DFT results

At the r2SCAN+D3(BJ) level, NbCoTe2 (space group P3m1) shows an a-axis lattice constant of 3.983 Å, a lattice constant c of 6.844 Å, a mass density of 7.190 g/cc, a mean nearest-neighbour (NN) spacing of 2.495 Å and a mean interlayer d-spacing of 6.844 Å.

At the DFT-r2SCAN level, Cu substituting for Hf in Hf2Si (space group I4/mcm) (25% Cu) shows an a-axis lattice constant of 6.314 Å, a lattice constant c of 5.191 Å, a ⟨d⟩ from the doped site to its 15 NNs of 3.087 Å and an atomic volume change ΔΩ/Ω0 of -6.974 %.

At the DFT-r2SCAN level, a 2D form of Ge9S9AsSe8 (intermediate defect pair) shows an a-axis lattice constant of 20.69 Å, a unit cell dimension b of 22.31 Å, a z_max − z_min of the atomic positions of 3.360 Å and a minimum distance between the two arsenic atoms of 4.026 Å.

At the DFT-r2SCAN level, P_{N} in θ-tantalum nitride (site fraction 1/18) shows an a-axis lattice constant of 2.963 Å, a lattice constant c of 2.908 Å, a ⟨d⟩ from the doped site to its 6 NNs of 2.343 Å and an atomic volume change ΔΩ/Ω0 of 2.708 %.

According to DFT-r2SCAN, Al5SiAs2Sb4 (space group Cm) (distant dopant pair) has an a-axis lattice constant of 14.62 Å, a unit cell dimension b of 8.673 Å, a lattice constant c of 12.56 Å and a minimum distance between the two silicon atoms of 5.990 Å.

At the DFT-r2SCAN level, TiNi3Si8 (space group R-3m) shows an a-axis lattice constant of 3.725 Å and a lattice constant c of 41.37 Å.

At the DFT-r2SCAN level, Hf substituting for Zr (site 2 of 3) in Zr3Ta4C7 (space group Cm) (1 in 9) shows an a-axis lattice constant of 5.580 Å, a unit cell dimension b of 3.221 Å, a lattice constant c of 18.54 Å, a ⟨d⟩ from the doped site to its 6 NNs of 2.308 Å and an atomic volume change ΔΩ/Ω0 of -0.210 %.

According to DFT-r2SCAN, N_{O} in AuBiOS (space group Cmme) (25% N doping) has an a-axis lattice constant of 5.757 Å, a unit cell dimension b of 5.604 Å, a lattice constant c of 9.359 Å, a ⟨d⟩ from the doped site to its 4 NNs of 2.280 Å and an atomic volume change ΔΩ/Ω0 of 2.349 %.

According to DFT-r2SCAN, Al_{Si} in K2SiP2 (space group Ibam) (site fraction 1/6) has an a-axis lattice constant of 6.913 Å, a unit cell dimension b of 13.00 Å, a lattice constant c of 6.102 Å, a ⟨d⟩ from the doped site to its 4 NNs of 2.384 Å and an atomic volume change ΔΩ/Ω0 of 0.895 %.

According to DFT-r2SCAN, Ta2W5 (space group R-3m) has an a-axis lattice constant of 4.522 Å and a lattice constant c of 19.43 Å.

According to DFT-r2SCAN, Pt_{Au} in L10 AuCu (site fraction 1/16) has an a-axis lattice constant of 2.853 Å, a lattice constant c of 3.551 Å, a ⟨d⟩ from the doped site to its 12 NNs of 2.718 Å and an atomic volume change ΔΩ/Ω0 of -0.469 %.

According to DFT-PBEsol, PuSF (space group P4/nmm) has an a-axis lattice constant of 4.366 Å, a lattice constant c of 6.027 Å, a mass density of 8.531 g/cc, a mean nearest-neighbour (NN) spacing of 2.642 Å and a mean bond length at the S site for 4-fold coordination of 2.684 Å.

According to DFT-r2SCAN, W_{Mo} in Ba2CoMoO6 (space group Fm-3m) (site fraction 1/4) (remark: doubtful: the cells may differ in a second way, such as a distortion that only some of them made, so their differences needn't come from the stated change) has an a-axis lattice constant of 8.073 Å, a ⟨d⟩ from the doped site to its 6 NNs of 1.929 Å and an atomic volume change ΔΩ/Ω0 of 0.612 %.

According to DFT-r2SCAN, stannite Cu2CdGeSe4 (space group I-42m) has an a-axis lattice constant of 5.777 Å, a lattice constant c of 11.09 Å, a mass density of 5.638 g/cc, a mean nearest-neighbour (NN) spacing of 2.440 Å and a separation of the closest pair of atoms of 2.407 Å. When Cu2CdGeSe4 (I-42m) is measured, a = 5.748, c = 11.053 Å (tetragonal stannite, diffraction) and the density is 5.707 g/cm³ (stannite, 300 K, X-ray).

According to DFT-PBEsol, Sb_{Rh} in NbRh (space group P4/mmm) (site fraction 1/16) has an a-axis lattice constant of 2.819 Å, a lattice constant c of 3.906 Å, a ⟨d⟩ from the doped site to its 12 NNs of 2.878 Å and an atomic volume change ΔΩ/Ω0 of 1.237 %.

According to DFT-r2SCAN, Si_{As} (site 2 of 2) in Al8P5As3 (space group Cm) (16.7% Si doping) has an a-axis lattice constant of 12.92 Å, a unit cell dimension b of 7.785 Å, a lattice constant c of 6.817 Å, a ⟨d⟩ from the doped site to its 4 NNs of 2.434 Å and an atomic volume change ΔΩ/Ω0 of 0.176 %.

At the DFT-r2SCAN level, Sc4GaC2Sb (space group P-6m2) shows an a-axis lattice constant of 3.366 Å, a lattice constant c of 14.36 Å, a mass density of 4.659 g/cc, a mean nearest-neighbour (NN) spacing of 2.480 Å and a separation of the closest pair of atoms of 2.264 Å.

At the DFT-PBEsol level, Cu_{Pd} in CsPdCl3 (space group Ibam) (site fraction 1/8) shows an a-axis lattice constant of 10.43 Å, a unit cell dimension b of 13.56 Å, a lattice constant c of 8.755 Å, a ⟨d⟩ from the doped site to its 4 NNs of 2.243 Å and an atomic volume change ΔΩ/Ω0 of -0.279 %.

According to DFT-r2SCAN, Nb4Sn3 (space group I4/mmm) has an a-axis lattice constant of 3.604 Å and a lattice constant c of 21.15 Å.

At the DFT-r2SCAN level, substitutional vanadium on the tin site in orthorhombic cadmium metastannate (site fraction 1/8) shows an a-axis lattice constant of 5.563 Å, a unit cell dimension b of 7.875 Å, a lattice constant c of 5.453 Å, a ⟨d⟩ from the doped site to its 6 NNs of 1.973 Å and an atomic volume change ΔΩ/Ω0 of -1.449 %.

At the DFT-r2SCAN level, Mo2SiGe3 (space group Cm) shows an a-axis lattice constant of 8.739 Å, a unit cell dimension b of 3.289 Å, a lattice constant c of 6.585 Å, a mass density of 8.292 g/cc, a mean nearest-neighbour (NN) spacing of 2.631 Å and an interaxial angle β in the conventional cell of 112.1 deg.

According to DFT-r2SCAN, Se_{P} in MgHgSn2P4 (space group I-4) (site fraction 1/16) has an a-axis lattice constant of 5.932 Å, a lattice constant c of 11.65 Å, a ⟨d⟩ from the doped site to its 4 NNs of 2.727 Å and an atomic volume change ΔΩ/Ω0 of 1.610 %.

According to DFT-r2SCAN, Ag_{Sn} in stannite Cu2HgSnS4 (site fraction 1/5) has an a-axis lattice constant of 5.545 Å, a lattice constant c of 11.03 Å, a ⟨d⟩ from the doped site to its 4 NNs of 2.482 Å and an atomic volume change ΔΩ/Ω0 of -0.666 %.

According to DFT-PBEsol, Co_{Pd} (site 4 of 5) in NbFePd14 (space group P4/mmm) (site fraction 1/28) has an a-axis lattice constant of 5.485 Å, a lattice constant c of 7.672 Å, a ⟨d⟩ from the doped site to its 12 NNs of 2.668 Å and an atomic volume change ΔΩ/Ω0 of -0.777 %.